DFT results

PET-OMat-S (machine-learned potential) predicts that MgZn₅Te₆ (No. 156) (+0.8% (101̄0) biaxial strain) has a mean atomic volume of 30.7 A^3/atom. MEAM (force field) gives AlN (aluminum nitride) (No. 160) (under uniaxial strain of +0.8% in the [0001] direction) a mean atomic volume of 10.4 A^3/atom. In experiments on unstrained AlN (P63mc), the volume is 10.43 Å³/atom (diffraction). LDA predicts that Ga₂TeS (No. 186) (+2.4% (0001) biaxial strain) has a mean atomic volume of 25.5 A^3/atom. MACE-MPA-0 (machine-learned potential) gives Ti2VMoN2 (Imm2) (-1% uniaxial strain along [001]) a mean atomic volume of 11.8 A^3/atom. LDA gives laurite (ruthenium disulphide) a mean atomic volume of 14.2 A^3/atom. When it is measured, the volume is 14.72 Å³/atom (diffraction). LDA predicts that FeGa₂ (No. 70) has a mean atomic volume of 12.5 A^3/atom. HSE06 gives MnTiF₆ (manganese(II) hexafluorotitanate) (No. 225) (under uniaxial strain of -1% in the [111] direction) a mean atomic volume of 15.7 A^3/atom. revTPSS predicts that HfZn3 (Pm-3m) has a mean atomic volume of 15.1 A^3/atom. PET-OMat-S (machine-learned potential) predicts that Zn₅SeTe₄ (No. 119) has a mean atomic volume of 28.3 A^3/atom. PBEsol predicts that AlInSbBi (No. 25) has a mean atomic volume of 33.3 A^3/atom. r²SCAN gives Sr₃PtO₄ (No. 139) a mean atomic volume of 15.7 A^3/atom. r²SCAN predicts that Zn₂CdHgS₃Se (No. 38) has a mean atomic volume of 23.2 A^3/atom. SCAN predicts that NbTaAl2 (Cmmm) has a mean atomic volume of 16.5 A^3/atom. HSE06 predicts that CaCd₂ZnS₄ (No. 160) has a mean atomic volume of 25.3 A^3/atom. HSEsol gives KGaC (No. 194) a mean atomic volume of 17.6 A^3/atom. PBEsol gives InAlP₂ (No. 115) (+2% (001) biaxial strain) a mean atomic volume of 23.1 A^3/atom.